HfNb15V15WO80 in Pm by r²SCAN -> atomic volume 16.6 Å³/atom
RbKCuP in Pnma by r2SCAN+rVV10 -> atomic volume 28.0 Å³/atom
ordered Cd0.25Zn0.75O in Pmn21, no. 31 by r²SCAN -> atomic volume 12.8 Å³/atom
SbP8 in P-1 by r2SCAN+rVV10 -> atomic volume 21.6 Å³/atom
sodium vanadium oxide NaVO3 in Cmcm, no. 63 by r2SCAN+U+rVV10 -> atomic volume 14.4 Å³/atom [experiment: NaVO3 (Cc): volume 13.74 Å³/atom (diffraction)]
Ca6VMo5O24 in P-1 by r2SCAN+U -> atomic volume 12.9 Å³/atom
actinium ruthenium germanide AcRu2Ge2 in I4/mmm, no. 139 by r²SCAN -> atomic volume 19.8 Å³/atom
yttrium carbide Y4C3 in I-43d, no. 220 by r2SCAN+rVV10 -> atomic volume 17.2 Å³/atom
Pm2Cd3F12 in P-3 by r2SCAN+rVV10 -> atomic volume 12.7 Å³/atom
AlGe2Se in R-3m, no. 166 by r2SCAN+rVV10 -> atomic volume 23.8 Å³/atom
CsTa(PO4)2 in P-3, no. 147 by r2SCAN+rVV10 -> atomic volume 16.1 Å³/atom
BaMg3Ga2Ge2O10Cl2 in P-1, no. 2 by r²SCAN -> atomic volume 13.8 Å³/atom
hafnium nickel antimonide Hf3Ni4Sb4 in I-42m, no. 121 by r²SCAN -> atomic volume 19.8 Å³/atom
nickel zinc boride Ni20Zn3B6 in Fm-3m, no. 225 by r²SCAN -> atomic volume 9.7 Å³/atom [experiment: volume 10.14 Å³/atom (diffraction)]
V2O5 in Pnnm by r²SCAN -> atomic volume 13.0 Å³/atom [experiment: V2O5 (Pmmn): volume 12.91 Å³/atom (diffraction)]
Cu12Hg5Sn6BPSe18S5 in P1, no. 1 by r2SCANh -> atomic volume 23.0 Å³/atom
magnesium zirconium oxide MgZr2O5 in Cmcm, no. 63 by HSE -> atomic volume 13.4 Å³/atom
mercury zinc beryllium telluride HgZnBeTe3 in C2221, no. 20 by r2SCAN+rVV10 -> atomic volume 27.9 Å³/atom
Ta-Fe-Ir-Al compound TaFeIr2Al2 in P-3m1, no. 164 by r²SCAN -> atomic volume 14.1 Å³/atom
Th4Ge3Bi in Pmmm, no. 47 by r2SCAN+rVV10 -> atomic volume 29.5 Å³/atom
KGdZn6Ni12O32 in Cm, no. 8 by r2SCAN+U -> atomic volume 10.2 Å³/atom
Na2Ca11Mg21Ga2O36 in P3m1, no. 156 by PBE0 -> atomic volume 10.7 Å³/atom
NiBO3 in R-3, no. 148 by r²SCAN -> atomic volume 8.2 Å³/atom
lutetium yttrium oxide Lu3YO6 in Ia-3, no. 206 by r²SCAN -> atomic volume 14.1 Å³/atom